Computed values

NaCl-type NaI was studied in PET-OMATPES (a learned potential that was trained on r²SCAN), at its own relaxed structure and not DFT's, where its volume equals 33.5 Å³ per atom. Experiment gives NaI (Fm-3m) a volume of 33.90 Å³/atom (diffraction).
Within r²SCAN0, monoclinic Co2 Na7 O6 [#15] is found to have a spin moment of Co of 2.84 μB and a spin moment of O of 0.31 μB.